Calculated properties

DFT (r2SCAN) run on VLiSe2 (#160), Fe substitutional on vanadium (Fe_{V}), 1 of 7 replaced (remark: doubtful) finished: lattice constant a = 3.548 Å, lattice constant c = 20.00 Å, mean distance from the doped site to its 6 nearest neighbours = 2.601 Å, change in volume per atom = 7.143 %
hybrid DFT (HSE06) run on 1T-zirconium(IV) telluride, K substitutional on Zr (K_{Zr}), 1 of 9 replaced finished: density of states within about 0.4 eV of the Fermi level = 0.295 states/eV per atom
optB86b-vdW run on Sn3S4Se2, neutral missing Sn atom (V_{Sn}) in a sheet, 36-site supercell (remark: doubtful) finished: ionization energy = 6.0 eV
DFT (r2SCAN) run on lead monoselenide (PbSe) (#194) finished: volume = 30 Å³ per atom; vs experimental value: PbSe (Fm-3m): volume 28.67 Å³/atom (298 K, diffraction)
r2SCAN+SOC run on InHf5 (#123), Ti substitutional on Hf (Ti_{Hf}) (site 3 of 3), 1 of 20 replaced finished: density of states within about 0.4 eV of the Fermi level = 1.000 states/eV per atom
hybrid DFT (HSE06) run on CdZn3S4 (R3m) finished: calculated widest gap near the Fermi level = 2.722 eV, calculated gap between filled and empty levels = 2.722 eV; vs experimental value: Cd0.25Zn0.75S (alloy, P63mc): band gap 3.2 eV (film, optical absorption)
PBEsol+DMFT run on Ti2HfMgO7 (#5), Cl substitutional on O (Cl_{O}) (site 1 of 4), 1 of 21 replaced finished: largest lasting moment of a d shell in the paramagnet = 0.926 μB, largest instantaneous moment of a d shell = 1.392 μB
HISS run on Sn3GeSi8 (#156), C substitutional on Si (C_{Si}) (site 6 of 8), 1 of 24 replaced finished: calculated widest gap near the Fermi level = 0.290 eV, calculated gap between filled and empty levels = 0.290 eV